Calculated properties

Crystal & Space group & experimental value & Theory & Remark & Formation enthalpy [eV/atom] \\
\hline
Pb₂SnS₃ & #164 & - & PBEsol & - & -0.52 \\
RuIrGeTi & #99 & - & AM05 & - & -0.51 \\
chalcopyrite silver indium telluride & - & formation enthalpy -123 kJ/mol & PBE & - & -0.28 \\
rock-salt CaS & Fm-3m & formation enthalpy -482 kJ/mol (cubic) & PBE+D3(BJ) & - & -2.36 \\
Ti₂HfCN₂ & #139 & - & optB86b-vdW & - & -1.61 \\
NbWCN & #156 & - & PBEsol & - & -0.69 \\
LaAl₂Ga₂ & #164 & - & PBEsol & - & -0.33 \\
TaTiC & #156 & - & PET-OMAD-S (machine-learned potential) & - & -0.71 \\
ZrNbC & #160 & - & LDA & - & -0.58 \\
ScMgGe & #194 & - & PBEsol & - & -0.51 \\
YNiBC & P4/nmm & - & MACE-MPA-0 (machine-learned potential) & - & -0.56 \\
ordered Ga₀.₅In₀.₅Sb & #21 & - & PBEsol & - & 0.00 \\
TaBe2 & Fd-3m & - & r²SCAN & - & -0.22 \\
YAgSb₂ & #129 & - & PET-OMAD-S (machine-learned potential) & - & -0.68 \\
TiVGe₂ & #123 & - & PBEsol & - & -0.23 \\
ordered W₀.₆₂₅Mo₀.₃₇₅ & #155 & - & PBE & doubtful: it includes the strain energy of another functional's geometry & 0.11 \\
RhNiAl2 & P4/mmm & - & r²SCAN & - & -0.90 \\
C15 ScNi₂ & - & formation enthalpy -129 kJ/mol (give or take 0.024, by direct synthesis calorimetry) & PBEsol & - & -0.53 \\
C15 CaAl2 & Fd-3m & formation enthalpy -100 kJ/mol & LAK & - & -0.34 \\
VNbCN & #160 & - & PBE & doubtful: it includes the strain energy of another functional's geometry & -0.75 \\
BAl2P2As & I-4m2 & - & SCAN & - & -0.34 \\
CdMgS2 & P3m1 & - & r²SCAN & - & -1.22 \\
W₃Ta & #131 & - & r²SCAN & - & 0.07 \\
ZrPdSi & #216 & - & rev-vdW-DF2 & - & -0.75 \\